First-principles data

crystal  symmetry  system  theory  cell volume per atom [Å3/atom]  experimental value
Ta$_{2}$MoGeSi$_{5}$  No. 8  -  PBEsol  14.3  -
GeSiO4  I-4  -  PET-OMat-S (machine-learned potential)  16.0  -
sodium lanthanum titanate  No. 225  pressure: 12 GPa  PBE  11.2  -
MoCSi  No. 107  -  PBE  12.0  -
monoclinic zinc tungstate  -  (001)-plane biaxial strain: -0.5%  PBE  11.4  unstrained ZnWO4 (P2/c): volume 11.03 Å³/atom (diffraction)
corundum-type titanium(III) oxide  No. 167  uniaxially strained by -0.5% along [11-20]  PET-OMat-S (machine-learned potential)  10.6  unstrained Ti2O3 (R-3c): volume 10.53 Å³/atom (diffraction)
Zr$_{4}$Al$_{2}$SbP  No. 6  -  PBEsol  19.1  -
SbNbO$_{4}$  No. 65  pressure: 4 GPa  PET-OMat-S (machine-learned potential)  13.5  SbNbO4 (Pna21) at ambient pressure: volume 13.47 Å³/atom (diffraction)
Li$_{2}$InScO$_{4}$  No. 164  -  PBEsol  12.9  -
Pt$_{3}$Zn$_{2}$Al  No. 123  -  PBE  14.6  -
Al$_{3}$BN$_{4}$  No. 8  -  PET-OMat-S (machine-learned potential)  9.5  -
Ge3Sn3N8  C2  -  PBE  13.5  -
Lu$_{3}$La$_{3}$Ga$_{2}$O$_{10}$  No. 42  -  PBEsol  13.8  -
ZnSnO3  R3c  -  rigid-ion Morse (force field)  11.0  -
TaTiMo$_{2}$  No. 10  -  PBE  16.5  -
MnCoNi$_{6}$  No. 123  -  PBE  11.2  -